DFT results

Task: estimate the r2SCAN result for S substituting for I in CsGeI3 (space group R3m) (4.76% S).
Answer: lattice parameter along the a axis 8.439 Å, c 10.49 Å, doped-site bond distance d_avg, averaged over the 2 nearest neighbours 2.298 Å and volume change per atom -4.913 %

Q: What does PBEsol give for yttrium oxide (space group R-3c)?
A: The calculated band gap is 4.4 eV.
Experiment gives Y2O3 (Ia-3) an optical gap of 5.61 eV (polycrystal, Tauc analysis of the UV absorption edge).

Q: What does PBEsol give for Sn substituting for Sb in a sheet of Bi2Sb2SeTe5 (1 in 4) (remark: doubtful: the moment doesn't fit the electron count, so bands are partly filled on this k-mesh)?
A: The total spin magnetic moment of the cell is 0.716 μ_B and the maximum local spin moment is 0.082 μ_B.

Task: estimate the PBEsol result for the (11-20) surface of HfTiC (space group R3m) (6.3 Å film).
Answer: work function Φ 3.2 eV

Task: estimate the PBE+D3(BJ) result for a sheet of MoReS4 (space group Pmmn) (1 layer).
Answer: cleaving energy 0.6 J/m2

Q: What does optB88-vdW give for Mg2CdAg3 (space group P-3m1) (remark: doubtful: it includes the strain energy of another functional's geometry)?
A: The mixing energy relative to MgAg and CdAg in the Pm-3m structure is -13.39 meV per atom.

Task: estimate the PBEsol result for ordered Sn0.5Ge0.5Te (space group R3m).
Answer: calculated widest gap in the density of states around EF 0.304 eV and calculated gap between the highest occupied and lowest unoccupied levels 0.304 eV

Q: What does r2SCAN give for a (110) surface slab of CuSn4 (about 8 Å thick, with aluminum in place of the outermost tin) (remark: doubtful)?
A: The N(E) within ~0.2 eV of EF is 0.307 states/eV per atom.

Task: estimate the r2SCAN result for the Cd2HgZn2S5(11-20) surface (space group R3m) (film 6.0 angstroms in thickness).
Answer: surface energy γ 0.4 J/m2

Task: estimate the PBEsol result for the TiGeO4(010) surface (space group Cmmm) (film 6.4 angstroms in thickness).
Answer: ionization potential (IP) 7.9 eV

Q: What does PBEsol give for the HfZr2N3(10-10) surface (space group P-3m1) (film 11.1 angstroms in thickness)?
A: The surface energy γ is 2.8 J/m2.

Q: What does LDA give for Pt2InAs (space group Pmn21)?
A: The N(E) within ~0.2 eV of EF is 0.289 states/eV per atom, the modulus of rigidity (Hill average) is 42.17 GPa, the VRH Young's modulus is 116.3 GPa, the Poisson's ratio νH in the Hill approximation is 0.379, the longitudinal sound velocity vl (polycrystalline) is 3.965 km s⁻¹ and the polycrystalline shear wave velocity is 1.749 km s⁻¹.